{"compound": "VTaO4", "space_group": "Cmc21", "method": "r2SCAN", "volume [Å³/atom]": 12}
{"compound": "zinc-blende TiC", "space_group": "F-43m", "method": "PBEsol", "volume [Å³/atom]": 13, "measured": "TiC (Fm-3m): volume 10.13 Å³/atom (diffraction)"}
{"compound": "GaInSb₂", "space_group": "P3m1", "system": "(0001) biaxial strain, ε = -3%", "method": "PW91", "volume [Å³/atom]": 31}
{"compound": "BiInO3", "space_group": "Pnma", "method": "PET-OMAD-S+D3(BJ) (machine-learned potential)", "volume [Å³/atom]": 13, "measured": "volume 13.99 Å³/atom (diffraction)"}
{"compound": "CCo₄Eu", "space_group": "P6/mmm", "method": "PBE+U", "volume [Å³/atom]": 13}
{"compound": "AuSbSn₈", "space_group": "C222", "system": "(001) biaxial strain, ε = +2.25%", "method": "PET-OMAD-S (machine-learned potential)", "volume [Å³/atom]": 27}
{"compound": "HgSeTeZn", "space_group": "Pmm2", "method": "Stillinger-Weber (force field)", "volume [Å³/atom]": 28}
{"compound": "GaIn₃N₄", "space_group": "Pc", "method": "GFN1-xTB (tight binding)", "volume [Å³/atom]": 16}